Computed values

An atomically thin sheet of aluminum arsenide was studied in HSE06@PBE, where its computed smallest direct gap equals 3.076 eV.
rock-salt YSb (space group Fm-3m) was studied in LDA, where its volume equals 27.9 Å³ per atom. When it is measured, the volume is 29.28 Å³/atom (diffraction).
Within r2SCAN, monoclinic Pd₄Ni₄Ge₃Si₅ (space group Pm, monoclinic) is found to have a formation energy of -0.41 eV per atom.
Within LDA, cubic AsTe (space group Fm3̄m, cubic) ((111) in-plane biaxial strain of +1%, no out-of-plane cell relaxation) is found to have an energy relative to the unstrained cell of 2.385 meV/atom and a mean in-plane stress, positive in tension of 1.494 GPa.
Within SCAN, indium nitride is found to have a volume of 15.5 Å³ per atom. Measurements on it find a volume of 15.39 Å³/atom (diffraction).
HfZrS2Se2 (space group P3m1) was studied in PBE+D3(BJ), where its formation energy equals -1.51 eV per atom.
Within RPBE, cubic NbRu₂Ag (space group Fm3̄m, cubic) is found to have a density of states within about 0.2 eV of the Fermi level of 1.304 states/eV per atom and a mean Fermi velocity of 3.125 10⁵ m/s.
Within PET-MAD-S 1.6+D3(BJ) (machine-learned potential), rhombohedral gallium(II) sulfide (space group R3̄m, rhombohedral) (under uniaxial strain of -3% in the [11̄00] direction, other dimensions fixed) (remark: without LO-TO splitting) is found to have a highest zone-center phonon frequency of 374 cm⁻¹. In the lab, GaS (3R rhombohedral R-3m) shows a highest zone-centre phonon of 362 cm⁻¹ (film, Raman).
Within rev-vdW-DF2, trigonal InGa₃N₃Sb (space group P3m1, trigonal) (biaxially strained by -0.5% in the (0001) plane) is found to have a density of states within about 0.2 eV of the Fermi level of 0.130 states/eV per atom, an energy relative to the unstrained cell of 0.804 meV/atom and a mean in-plane stress, positive in tension of -1.505 GPa.
rhombohedral CeC₃O₆H₃ (space group R3m, rhombohedral) (biaxially strained by -1% in the (0001) plane) was studied in PBEsol, where its net magnetic moment equals 0.08 μB per atom.
Within LDA, tetragonal AlInSb₂ (space group P4̄m2, tetragonal) (-0.75% uniaxial deformation along [001]) is found to have a lattice constant a of 4.463 Å, a lattice constant c of 6.232 Å, a density of 5.155 g/cm³, a mean distance to the nearest neighbour of 2.695 Å, a shortest distance from Al to its first shell of neighbours of 2.667 Å and a longest distance from Al to its first shell of neighbours of 2.667 Å.
Within PBEsol, β-tin Si (space group I41/amd) is found to have a density of states within about 0.2 eV of the Fermi level of 0.352 states/eV per atom and a mean Fermi velocity of 12.84 10⁵ m/s.